Simulation summary

At the DFT (PBEsol) level, Sn$_{2}$CoZr$_{4}$Hf$_{2}$ (Amm2) (remark: without LO-TO splitting) shows a highest zone-center phonon frequency of 214 cm-1. According to PET-OMat-S (machine-learned potential), Pd$_{9}$MnNb$_{2}$ (P4/mmm) (remark: without LO-TO splitting) has a highest zone-center phonon frequency of 212 cm-1. According to PET-OMat-S (machine-learned potential), HfFe4Co (F-43m) (remark: without LO-TO splitting) has a highest zone-center phonon frequency of 383 cm-1. According to PET-OMAD-S (machine-learned potential), Al$_{4}$Cu$_{2}$Nb$_{3}$ (C2/m) (remark: without LO-TO splitting) has a highest zone-center phonon frequency of 435 cm-1. According to SevenNet-0 (machine-learned potential), NiO (Fm$\bar{3}$m) (+1.6% biaxial (001) strain at constant perpendicular cell length) (remark: not the ground state; without LO-TO splitting) has a highest zone-center phonon frequency of 260 cm-1. As measured, NiO (Fm-3m) has a highest zone-centre phonon of 399 cm⁻¹ (at room temperature, by infrared reflectivity, on a single crystal). According to PET-OMat-S (machine-learned potential), MnRh (Pm-3m) (remark: without LO-TO splitting) has a highest zone-center phonon frequency of 217 cm-1. According to PET-MAD-S 1.6 (machine-learned potential), ordered Mg$_{0.25}$Cd$_{0.25}$Hg$_{0.5}$Te (P4mm) (remark: without LO-TO splitting) has a highest zone-center phonon frequency of 195 cm-1. According to SevenNet-0 (machine-learned potential), HZn2PSe5 (P-1) (remark: doubtful: it relaxed to a cell whose proportions differ from the given one's by over 8%; without LO-TO splitting) has a highest zone-center phonon frequency of 2050 cm-1.